{"compound": "BaSrAl4", "space_group": "Imm2", "method": "HISS", "DOS within ~0.2 eV of EF [states/eV per atom]": 0.105}
{"compound": "LuCoF6 (lutetium cobalt fluoride)", "space_group": "No. 148", "method": "TM", "DOS within ~0.2 eV of EF [states/eV per atom]": 0.954, "degree of spin polarisation around EF [%]": -100, "largest local magnetic moment (spin contribution) [μB]": 3.176}
{"compound": "Mg2ScSn", "space_group": "P4/mmm", "system": "-1.2% biaxial strain in the (001) plane", "method": "WC", "DOS within ~0.2 eV of EF [states/eV per atom]": 0.369, "average band velocity magnitude at EF [10⁵ m/s]": 6.491, "ΔE vs. the undeformed cell [meV/atom]": 2.985, "mean in-plane stress (negative in compression) [GPa]": -1.904}
{"compound": "NiAg3In2", "space_group": "P-3m1", "method": "AM05", "DOS within ~0.2 eV of EF [states/eV per atom]": 0.329}
{"compound": "Ti3AgGa2", "space_group": "P4/mmm", "method": "PBEsol", "DOS within ~0.2 eV of EF [states/eV per atom]": 0.896}
{"compound": "Ti-Ag-Ni-Al compound TiAgNiAl", "space_group": "No. 216", "system": "lattice fixed to that of TiRhNiAl", "method": "optB88-vdW", "DOS within ~0.2 eV of EF [states/eV per atom]": 0.534, "average band velocity magnitude at EF [10⁵ m/s]": 3.354, "largest local magnetic moment (spin contribution) [μB]": 0.000}
{"compound": "Ru4NiAl5", "space_group": "P4/mmm", "method": "HSE06", "DOS within ~0.2 eV of EF [states/eV per atom]": 0.467}
{"compound": "Ti5WIn2", "space_group": "I4/mmm", "method": "LDA (VWN)", "DOS within ~0.2 eV of EF [states/eV per atom]": 1.186}
{"compound": "B2 PdAl", "space_group": "Pm-3m", "method": "r²SCAN+rVV10", "DOS within ~0.2 eV of EF [states/eV per atom]": 0.298, "average band velocity magnitude at EF [10⁵ m/s]": 11.02}
{"compound": "La-Cu-Al-Ga compound LaCuAl2Ga", "space_group": "No. 107", "system": "under biaxial strain of -1.5% in the (001) plane", "method": "PBEsol", "DOS within ~0.2 eV of EF [states/eV per atom]": 0.276, "ΔE vs. the undeformed cell [meV/atom]": 3.527, "mean in-plane stress (negative in compression) [GPa]": -1.985}
{"compound": "TaVB4 (tantalum vanadium boride)", "space_group": "No. 71", "method": "optB88-vdW", "DOS within ~0.2 eV of EF [states/eV per atom]": 0.395}
{"compound": "NiCuTe (nickel copper telluride)", "space_group": "No. 216", "system": "under biaxial strain of -1% in the (001) plane", "method": "rMS-RPBEl", "DOS within ~0.2 eV of EF [states/eV per atom]": 0.496, "average band velocity magnitude at EF [10⁵ m/s]": 6.159, "ΔE vs. the undeformed cell [meV/atom]": 1.343, "mean in-plane stress (negative in compression) [GPa]": -0.981}
{"compound": "Ca-La-Au-Ni compound CaLaAuNi", "space_group": "No. 38", "method": "LDA", "DOS within ~0.2 eV of EF [states/eV per atom]": 0.677, "average band velocity magnitude at EF [10⁵ m/s]": 4.040}
{"compound": "Hf3TaAs (hafnium tantalum arsenide)", "space_group": "No. 221", "method": "PBEsol", "DOS within ~0.2 eV of EF [states/eV per atom]": 0.712, "arithmetic mean of the Voigt and Reuss shear moduli [GPa]": 56.72, "VRH-averaged elastic modulus E [GPa]": 148.2, "elastic stiffness coefficient c11 [GPa]": 300.3, "elastic stiffness coefficient c12 [GPa]": 41.63, "elastic stiffness coefficient c44 [GPa]": 30.21}
{"compound": "LaYS2 (lanthanum yttrium sulfide)", "space_group": "No. 160", "method": "rSCAN", "DOS within ~0.2 eV of EF [states/eV per atom]": 0.249, "average band velocity magnitude at EF [10⁵ m/s]": 3.827}
{"compound": "NiGe3Se2Te2", "space_group": "No. 8", "system": "lattice fixed to that of SnGe3Se2Te2", "method": "r2SCAN", "DOS within ~0.2 eV of EF [states/eV per atom]": 0.578}
{"compound": "BaAg4Sb2 (barium silver antimonide)", "space_group": "No. 166", "system": "lattice fixed to that of SrAg4Sb2", "method": "r2SCAN", "DOS within ~0.2 eV of EF [states/eV per atom]": 0.124}
{"compound": "FeGe2", "space_group": "I4/mcm", "method": "rMGGAC", "DOS within ~0.2 eV of EF [states/eV per atom]": 0.351, "degree of spin polarisation around EF [%]": -0.36, "largest local magnetic moment (spin contribution) [μB]": 2.176, "observed": "ordered moment = 1.2 μB (tetragonal Al2Cu type, for Fe)"}
{"compound": "ErHBr2", "space_group": "No. 194", "method": "HSE06+D3(BJ)", "DOS within ~0.2 eV of EF [states/eV per atom]": 0.966, "degree of spin polarisation around EF [%]": -99.54, "largest local magnetic moment (spin contribution) [μB]": 2.929}
{"compound": "MgGePAs", "space_group": "R3m", "method": "r2SCAN", "DOS within ~0.2 eV of EF [states/eV per atom]": 0.084}
{"compound": "Y-Zn-Ga compound YZn2Ga", "space_group": "No. 38", "method": "HSE06", "DOS within ~0.2 eV of EF [states/eV per atom]": 0.263}
{"compound": "La4SnP (lanthanum tin phosphide)", "space_group": "No. 123", "method": "PBEsol", "DOS within ~0.2 eV of EF [states/eV per atom]": 0.953, "arithmetic mean of the Voigt and Reuss shear moduli [GPa]": 10.49, "VRH-averaged elastic modulus E [GPa]": 29.58, "elastic stiffness coefficient c11 [GPa]": 64.78, "elastic stiffness coefficient c12 [GPa]": 50.98, "elastic stiffness coefficient c13 [GPa]": 45.53}
{"compound": "Fe2BC", "space_group": "No. 38", "method": "HSE06", "DOS within ~0.2 eV of EF [states/eV per atom]": 0.232, "degree of spin polarisation around EF [%]": -20.93, "largest local magnetic moment (spin contribution) [μB]": 3.336}
{"compound": "TiTaPd2Si2 (titanium tantalum palladium silicide)", "space_group": "No. 38", "system": "lattice fixed to that of TiTaNi2Si2", "method": "TM", "DOS within ~0.2 eV of EF [states/eV per atom]": 0.589}
{"compound": "ordered Sn0.25Si0.25Ge0.5", "space_group": "No. 42", "system": "under biaxial strain of +3% in the (010) plane", "method": "PBEsol", "DOS within ~0.2 eV of EF [states/eV per atom]": 0.087, "ΔE vs. the undeformed cell [meV/atom]": 13.35, "mean in-plane stress (negative in compression) [GPa]": 2.719}
{"compound": "Co2Y2CSi2", "space_group": "No. 12", "system": "1.5 GPa", "method": "r2SCAN", "DOS within ~0.2 eV of EF [states/eV per atom]": 0.557}
{"compound": "Sr-Ag-Cu-Zn compound SrAgCuZn", "space_group": "No. 160", "method": "HSEsol", "DOS within ~0.2 eV of EF [states/eV per atom]": 0.384, "average band velocity magnitude at EF [10⁵ m/s]": 8.531}
{"compound": "Co2Ni3Ag", "space_group": "P4/mmm", "method": "rVV10", "DOS within ~0.2 eV of EF [states/eV per atom]": 1.083, "degree of spin polarisation around EF [%]": -72.29, "largest local magnetic moment (spin contribution) [μB]": 1.705}
{"compound": "SrCo2Ge2 (strontium cobalt germanide)", "space_group": "No. 139", "system": "lattice fixed to that of SrRu2Ge2", "method": "PBEsol+SOC", "DOS within ~0.2 eV of EF [states/eV per atom]": 0.642, "largest local magnetic moment (spin contribution) [μB]": 0.633, "largest absolute orbital contribution to an atom's magnetic moment [μB]": 0.035}
{"compound": "Ti4CN2", "space_group": "I-4m2", "method": "PBEsol", "DOS within ~0.2 eV of EF [states/eV per atom]": 0.658, "arithmetic mean of the Voigt and Reuss shear moduli [GPa]": 127.2, "VRH-averaged elastic modulus E [GPa]": 324.5, "elastic stiffness coefficient c11 [GPa]": 422.4, "elastic stiffness coefficient c12 [GPa]": 190.8, "elastic stiffness coefficient c13 [GPa]": 116.2}
{"compound": "Sr-Ru-Ga compound Sr2RuGa", "space_group": "No. 160", "method": "vdW-DF-cx", "DOS within ~0.2 eV of EF [states/eV per atom]": 0.812}
{"compound": "Ca2IrInN (calcium iridium indium nitride)", "space_group": "No. 123", "method": "optB86b-vdW", "DOS within ~0.2 eV of EF [states/eV per atom]": 0.498}